zinc-blende MgSe (space group F-43m); PBEsol; static ε_r: 7.2
Ga1 N2 Sb1 (space group R3m); r2SCAN (remark: doubtful: it relaxed to a cell whose proportions differ from the given one's by over 8%; without LO-TO splitting); highest Γ-point phonon frequency: 634 cm⁻¹
zinc blende indium mononitride, -4.5% biaxial strain parallel to (110); r2SCAN; density: 7.212 g/cc; mean nearest-neighbor separation: 2.125 Å; shortest In–X distance (X in the first shell): 2.125 Å; distance from In to its farthest first-shell neighbor: 2.142 Å; perpendicular strain ε_⊥ along the (110) normal: 4.130 %; vs observed: unstrained InN (cubic, F-43m): density = 6.97 g/cm³ (X-ray)
Co1 Ge1 Ir1 Mn1 (space group F-43m); PBEsol; ΔH_f: -0.21 eV atom⁻¹
Nb1 Ta2 V3 (space group R-3m); HSE12s; computed band-gap energy: 0.00 eV
Zn3Ta2O8 (space group Cmce); HSE06; V/N: 12.3 Å³ per atom; vs observed: Zn3Ta2O8 (C2/c): volume = 12.26 Å³/atom (diffraction)
In2Al2PSb3 (space group Pmm2); r2SCAN (remark: doubtful: two programs disagree under PBEsol); electron effective mass: 0.15 m_0
Pt1 S2 Se2 Ti1 (space group C2/m); rVV10; lowest zone-center optical phonon frequency (negative if imaginary): -166.6 cm⁻¹
Al8 Cu3 Ni1 (space group Pm-3m); LDA; V/N: 15.1 Å³ per atom
Bi2 Ca1 O6 Sn1 (space group R3), +1% axial strain in the [11-20] direction; WC; computed band-gap energy: 2.98 eV
Ni3Co2Cu (space group P-3m1), on the lattice of Ti3Co2Cu; MS1; electronic DOS in a window of about ±0.2 eV centered on the Fermi energy: 1.171 states/eV per atom; spin polarization near the Fermi level: -67.22 %; maximum local spin moment: 2.115 μB
BaCd3Te4 (space group P4/mmm); r2SCAN; ΔH_f: -0.71 eV atom⁻¹
Ba2 S1 Se1 Te2 (space group P1), -1.2% biaxial strain parallel to (001); GW (G₀W₀@r²SCAN); computed minimum direct band gap: 2.034 eV
In2Ga2PAs3 (space group P3m1); CAM-B3LYP; V/N: 24.9 Å³ per atom
Ca1 Lu1 S2 (space group P4/mmm); LAK; electronic DOS in a window of about ±0.2 eV centered on the Fermi energy: 0.272 states/eV per atom; avg. Fermi velocity v_F: 8.231 10⁵ m/s
I1 La1 Li1 N1 (space group R3m); PBEsol; bulk modulus B_0: 47 GPa